Al$_8$CuRh$_2$ (C2/m, #12) by r2SCAN meta-GGA -> cell parameter a 6.953 Å, lattice parameter b 13.53 Å, c 4.709 Å
Co$_3$ZrSc$_2$ (P4/mmm, #123), Hf dopant on a Sc site (Hf$_{Sc}$), on 1 of 8 sublattice sites by r2SCAN meta-GGA -> cell parameter a 3.171 Å, c 9.494 Å, mean dopant–neighbour distance over the 14 closest atoms 2.915 Å, volume change per atom 0.157 %
Zn$_2$NI (Pnma, #62) by HSE06 hybrid DFT -> cell parameter a 6.376 Å, lattice parameter b 6.265 Å, c 8.033 Å [experiment: a = 6.359 Å (X-ray diffraction, on the paper's own axes)]
InAg$_3$ (I4/mmm, #139) by DFT (PBEsol) -> cell parameter a 4.139 Å, c 8.276 Å, ρ 10.27 g/cm3, average nearest-neighbor distance 2.926 Å, shortest nearest-neighbor distance 2.926 Å
In$_2$Ni$_4$Sr (I4/mcm, #140) by r2SCAN meta-GGA -> cell parameter a 7.889 Å, c 7.815 Å, ρ 7.538 g/cm3, average nearest-neighbor distance 2.577 Å, shortest nearest-neighbor distance 2.401 Å
ordered Ge$_{0.5}$Si$_{0.5}$O$_2$ (I-4, #82), Al dopant on a Ge site (Al$_{Ge}$), on 1 of 5 sublattice sites by r2SCAN meta-GGA -> cell parameter a 4.996 Å, c 7.539 Å, mean dopant–neighbour distance over the 4 closest atoms 1.735 Å, volume change per atom 2.750 %
NiPt$_5$As (Pmmm, #47), Zn dopant on an As site (Zn$_{As}$), on 1 of 4 sublattice sites by DFT (PBEsol) -> cell parameter a 3.850 Å, lattice parameter b 3.844 Å, c 7.163 Å, mean dopant–neighbour distance over the 8 closest atoms 2.543 Å, volume change per atom -0.269 %
Ag$_2$SrBaTe$_2$F$_2$ (P4mm, #99), S dopant on a F site (S$_{F}$), on 1 of 8 sublattice sites by r2SCAN meta-GGA -> cell parameter a 4.470 Å, c 9.956 Å, mean dopant–neighbour distance over the 4 closest atoms 2.799 Å, volume change per atom 3.891 %
Ga$_2$AgRhLa (Cmme, #67), Li dopant on an Ag site (Li$_{Ag}$), on 1 of 6 sublattice sites by r2SCAN meta-GGA -> cell parameter a 6.167 Å, lattice parameter b 6.183 Å, c 10.42 Å, mean dopant–neighbour distance over the 5 closest atoms 2.506 Å, volume change per atom -0.653 %
In$_6$AuSr$_2$ (P-3m1, #164), Sn dopant on an In site (Sn$_{In}$), on 1 of 36 sublattice sites by r2SCAN meta-GGA (remark: doubtful: the k-mesh, or the interpolation on it, may be too coarse) -> cell parameter a 6.683 Å, c 6.304 Å, mean dopant–neighbour distance over the 10 closest atoms 3.298 Å, volume change per atom 0.174 %
MgLaCuZn (F-43m) by r2SCAN meta-GGA -> cell parameter a 6.961 Å, ρ 5.752 g/cm3, average nearest-neighbor distance 3.014 Å, shortest nearest-neighbor distance 3.014 Å
NbSc$_2$Si$_2$ (P4/mbm, #127), W dopant on a Nb site (W$_{Nb}$), on 1 of 6 sublattice sites by r2SCAN meta-GGA -> cell parameter a 6.851 Å, c 3.792 Å, mean dopant–neighbour distance over the 4 closest atoms 2.677 Å, volume change per atom -0.835 %
Ca$_3$AsP$_2$ (P-62m, #189), Si dopant on an As site (Si$_{As}$), on 1 of 6 sublattice sites by r2SCAN meta-GGA -> cell parameter a 7.721 Å, c 5.798 Å, mean nearest-neighbor distance d$_{NN}$ of the dopant site 2.374 Å, volume change per atom 0.137 %
MgCd7O8 (P3m1), Zn substituting for Cd (site 2 of 3), 1 in 21 by r2SCAN meta-GGA -> cell parameter a 7.141 Å, c 5.611 Å, mean dopant–neighbour distance over the 4 closest atoms 1.999 Å, volume change per atom -1.265 %
Sn$_2$CuBa (Cmcm, #63) by r2SCAN meta-GGA -> cell parameter a 4.817 Å, lattice parameter b 19.54 Å, c 4.653 Å, ρ 6.648 g/cm3, average nearest-neighbor distance 2.901 Å, shortest nearest-neighbor distance 2.657 Å
ScRa$_2$SbO$_6$ (Fm-3m, #225), Ti dopant on a Sc site (Ti$_{Sc}$), on 1 of 4 sublattice sites by r2SCAN meta-GGA -> cell parameter a 8.325 Å, mean dopant–neighbour distance over the 6 closest atoms 2.038 Å, volume change per atom 0.028 %
Nb6Fe7 (R-3m), Hf substituting for Nb (8-fold site), 4.17% Hf by DFT (PBEsol) -> cell parameter a 4.806 Å, c 26.40 Å, mean dopant–neighbour distance over the 8 closest atoms 2.692 Å, volume change per atom 0.356 %
ordered CdSe$_{0.5}$Te$_{0.5}$ (Cm, #8) by r2SCAN meta-GGA -> cell parameter a 16.59 Å, lattice parameter b 4.495 Å, c 7.753 Å
Ga$_2$InSe$_3$ (C2/m, #12) by HSE06+D3 -> cell parameter a 17.15 Å, lattice parameter b 3.833 Å, c 10.16 Å, ρ 5.080 g/cm3, average nearest-neighbor distance 2.484 Å, interaxial angle β in the conventional cell 105.9 deg
GaCo$_2$Hf (P6$_3$/mmc, #194), W dopant on a Hf site (W$_{Hf}$), doped with 12.5% tungsten by r2SCAN meta-GGA -> cell parameter a 4.009 Å, c 7.901 Å, mean dopant–neighbour distance over the 14 closest atoms 2.770 Å, volume change per atom -1.224 %
Ni$_7$Cr (P-6m2, #187), Pd dopant on a Ni site (Pd$_{Ni}$) (site 3 of 3), on 1 of 21 sublattice sites by DFT (PBEsol) -> cell parameter a 4.944 Å, c 4.023 Å, mean dopant–neighbour distance over the 12 closest atoms 2.516 Å, volume change per atom 1.962 %
Sc$_5$Si$_3$ (P6$_3$/mcm, #193), Hf dopant on a Sc site (Hf$_{Sc}$) (8-fold site), on 1 of 30 sublattice sites by r2SCAN meta-GGA -> cell parameter a 7.883 Å, c 5.828 Å, mean dopant–neighbour distance over the 8 closest atoms 2.833 Å, volume change per atom -0.209 %
chalcopyrite magnesium silicon diphosphide, Bi dopant on a Si site (Bi$_{Si}$), on 1 of 10 sublattice sites by HSE06 hybrid DFT -> cell parameter a 5.733 Å, c 10.42 Å, mean dopant–neighbour distance over the 4 closest atoms 2.653 Å, volume change per atom 2.901 %
LaAg3Zn2 (P6/mmm) by r2SCAN meta-GGA -> cell parameter a 5.677 Å, c 4.291 Å
WTaS$_4$ (P-6m2, #187), Nb dopant on a W site (Nb$_{W}$), on 1 of 4 sublattice sites by r2SCAN+D3(BJ) -> cell parameter a 3.272 Å, c 12.24 Å, mean dopant–neighbour distance over the 6 closest atoms 2.458 Å, volume change per atom 1.222 %
AlGa$_3$InP$_5$ (Imm2, #44) by DFT (PBEsol) -> cell parameter a 3.909 Å, lattice parameter b 3.909 Å, c 27.71 Å, ρ 3.967 g/cm3, average nearest-neighbor distance 2.381 Å, shortest nearest-neighbor distance 2.361 Å
Ta$_2$AlLaO$_8$ (P2, #3) by HSE06 hybrid DFT -> cell parameter a 4.935 Å, lattice parameter b 5.679 Å, c 5.177 Å, ρ 7.515 g/cm3, average nearest-neighbor distance 1.950 Å, interaxial angle β in the conventional cell 92.94 deg
ZnHg$_2$S$_2$Se (Cm, #8), P dopant on a S site (P$_{S}$) (site 4 of 4), on 1 of 12 sublattice sites by r2SCAN meta-GGA -> cell parameter a 13.60 Å, lattice parameter b 4.080 Å, c 11.86 Å, mean dopant–neighbour distance over the 4 closest atoms 2.379 Å, volume change per atom -0.112 %
Ta2Ti3C5 (Immm) by r2SCAN meta-GGA -> cell parameter a 3.102 Å, lattice parameter b 4.387 Å, c 15.51 Å, ρ 8.901 g/cm3, average nearest-neighbor distance 2.182 Å, shortest nearest-neighbor distance 2.166 Å
keatite (silicon dioxide), Fe dopant on a Si site (Fe$_{Si}$) (site 1 of 2), on 1 of 12 sublattice sites by r2SCAN meta-GGA (remark: doubtful) -> cell parameter a 7.508 Å, c 9.164 Å, volume change per atom 3.211 %
ZnCd$_6$STe$_6$ (P1, #1), Al dopant on a Cd site (Al$_{Cd}$) (site 3 of 6), on 1 of 12 sublattice sites by r2SCAN meta-GGA -> cell parameter a 4.541 Å, lattice parameter b 7.821 Å, c 13.51 Å, mean dopant–neighbour distance over the 4 closest atoms 2.667 Å, volume change per atom 0.004 %
FeTi2Si2 (C2/m), Sb substituting for Si (next to 3 Fe, 1 Si and 5 Ti), 1 in 12 by r2SCAN meta-GGA -> cell parameter a 9.410 Å, lattice parameter b 3.808 Å, c 8.964 Å, mean dopant–neighbour distance over the 9 closest atoms 2.626 Å, volume change per atom 2.691 %